1. Rh2MnIn (No. 123), UUD spin structure: HSE06 hybrid DFT density of states within about 0.4 eV of the Fermi energy 0.217 states/eV per atom, DOS spin polarization near EF 5.67 %, highest spin moment of any atom 4.187 μ_B, energy relative to the ferromagnetically initialized state 20.55 meV per Mn atom
2. IrGe (No. 14): DFT (PBEsol) bulk elastic modulus 197 GPa
3. chalcopyrite ZGP (No. 122), ε_[110] = +2%, uniaxial: DFT (PBEsol) average volume per atom 20.0 Å³/atom; vs measured: unstrained ZnGeP2 (I-42d): volume = 20.05 Å³/atom (diffraction)
4. BaCaAg2As2 (No. 164), ε_[11-20] = +1.5%, uniaxial: r2SCAN meta-GGA strain energy per atom 1.713 meV/atom, tension-positive uniaxial stress 1.499 GPa
5. lead pyrotantalate (No. 227), with the lattice vectors of Ca2Ta2O7: DD-RSH-CAM calculated minimum vertical band gap 2.592 eV
6. Os4FeGa5 (No. 123): r2SCAN meta-GGA (remark: doubtful: the result may have an error that comes from the set-up or the analysis) mean first-shell distance ⟨R⟩ for the Os site 2.721 Å
7. Y2TeO6 (No. 121): HSE12s calculated Eg 4.38 eV
8. CsLaCdCl6 (No. 149): r2SCAN meta-GGA formation energy -2.17 eV per atom